C4H9NO4Se (space group Pc, no. 7), +1.6% biaxial strain in the (001) plane
functional: r²SCAN+D3(BJ)
lattice constant a: 7.234 Å
lattice parameter b: 4.927 Å
length of lattice vector c: 11.94 Å
theoretical density: 1.906 g/cm3
mean NN distance: 1.153 Å
min. H–1NN distance: 1.023 Å

Co2 Ge3 La2 Pb1 Si2 (space group C2, no. 5)
functional: r2SCAN meta-GGA
lattice constant a: 6.228 Å
lattice parameter b: 9.902 Å
length of lattice vector c: 6.240 Å
theoretical density: 7.573 g/cm3
mean NN distance: 2.469 Å

K1 La1 O6 Sn1 Zr1 (space group I-4, no. 82)
functional: r2SCAN meta-GGA
lattice constant a: 5.723 Å
length of lattice vector c: 8.301 Å
theoretical density: 5.912 g/cm3
mean NN distance: 2.176 Å
min. K–1NN distance: 2.744 Å
longest center-to-vertex distance in the K coordination polyhedron: 3.535 Å

strontium scandium sulfide (SrScS2) (space group R-3m, no. 166)
functional: r2SCAN meta-GGA
lattice constant a: 3.901 Å
length of lattice vector c: 19.83 Å
theoretical density: 3.749 g/cm3
mean NN distance: 2.733 Å

Ge2 N2 O1 (space group Cmc21, no. 36), +1.5% uniaxial strain along [100]
functional: HSE06 hybrid DFT
lattice constant a: 9.491 Å
lattice parameter b: 5.758 Å
length of lattice vector c: 5.118 Å
theoretical density: 4.495 g/cm3
mean NN distance: 1.781 Å
min. O–1NN distance: 1.756 Å
measured: Ge2 N2 O1 (Cmc21): a = 9.312, b = 5.755, c = 5.105 Å (time-of-flight neutron diffraction, on the paper's own axes)

Ni-Ag-Cu-Al compound Ni3AgCuAl3 (space group Pmm2, no. 25)
functional: r2SCAN meta-GGA
lattice constant a: 2.739 Å
lattice parameter b: 7.152 Å
length of lattice vector c: 5.215 Å
theoretical density: 6.964 g/cm3
mean NN distance: 2.451 Å

S4 Te2 Ti3 (space group P-3m1, no. 164), -2.25% biaxial strain in the (0001) plane
functional: r²SCAN+D3(BJ)
lattice constant a: 3.431 Å
length of lattice vector c: 18.46 Å
theoretical density: 4.649 g/cm3
mean NN distance: 2.477 Å
min. Ti–1NN distance: 2.370 Å
longest center-to-vertex distance in the Ti coordination polyhedron: 2.427 Å

C1 Ge3 Si2 (space group P3m1, no. 156)
functional: r2SCAN meta-GGA
lattice constant a: 3.688 Å
length of lattice vector c: 9.178 Å
theoretical density: 4.395 g/cm3
mean NN distance: 2.196 Å
min. C–1NN distance: 2.004 Å
longest center-to-vertex distance in the C coordination polyhedron: 2.194 Å

B-tantalum pentoxide (space group C2/c, no. 15), +0.75% uniaxial strain along [100]
functional: HSE06 hybrid DFT
lattice constant a: 12.92 Å
lattice parameter b: 4.864 Å
length of lattice vector c: 5.528 Å
theoretical density: 8.697 g/cm3
mean NN distance: 1.893 Å
min. Ta–1NN distance: 1.837 Å
measured: Ta2O5 (C2/c): a = 12.785, b = 4.854, c = 5.528 Å (X-ray powder diffraction, on the paper's own axes); unstrained Ta2O5 (phase not stated): density 8.2 g/cm³ (printed as specific gravity)

Mg1 S1 Se1 Zn1 (space group R3m, no. 160), +1% biaxial strain in the (10-10) plane
functional: DFT (PBEsol)
lattice constant a: 3.978 Å
length of lattice vector c: 19.74 Å
theoretical density: 3.661 g/cm3
mean NN distance: 2.390 Å
min. S–1NN distance: 2.333 Å
longest center-to-vertex distance in the S coordination polyhedron: 2.444 Å

C1 N2 O2 Yb2 (space group P-3m1, no. 164)
functional: DFT (PBEsol)
lattice constant a: 3.599 Å
length of lattice vector c: 8.032 Å
theoretical density: 7.708 g/cm3
mean NN distance: 1.763 Å
measured: a = 3.641 Å (powder X-ray diffraction)

Mg-Ag-Ga compound Mg6Ag2Ga (space group P-3m1, no. 164)
functional: r2SCAN meta-GGA
lattice constant a: 4.772 Å
length of lattice vector c: 8.817 Å
theoretical density: 4.118 g/cm3
mean NN distance: 2.802 Å

Co-Pt-Cu compound Co4Pt5Cu (space group P4/mmm, no. 123), +1% biaxial strain in the (001) plane
functional: DFT (PBEsol)
lattice constant a: 2.700 Å
length of lattice vector c: 17.97 Å
theoretical density: 16.16 g/cm3
mean NN distance: 2.609 Å
min. Pt–1NN distance: 2.586 Å
longest center-to-vertex distance in the Pt coordination polyhedron: 2.700 Å

tungsten manganese germanide (WMn2Ge) (space group P4/mmm, no. 123), +0.75% biaxial strain in the (001) plane
functional: r2SCAN meta-GGA
lattice constant a: 2.998 Å
length of lattice vector c: 5.647 Å
theoretical density: 11.99 g/cm3
mean NN distance: 2.542 Å
min. Mn–1NN distance: 2.537 Å
longest center-to-vertex distance in the Mn coordination polyhedron: 2.998 Å

Li-Zr-Pd-Al compound LiZrPdAl (space group P-43m, no. 215)
functional: r2SCAN meta-GGA
lattice constant a: 6.363 Å
theoretical density: 5.970 g/cm3
mean NN distance: 2.743 Å

Ag1 Cd1 Ga1 Se1 Te2 (space group Cc, no. 9), -1.5% biaxial strain in the (100) plane
functional: HSE06 hybrid DFT
lattice constant a: 7.797 Å
lattice parameter b: 12.90 Å
length of lattice vector c: 7.584 Å
theoretical density: 5.804 g/cm3
mean NN distance: 2.560 Å
min. Cd–1NN distance: 2.656 Å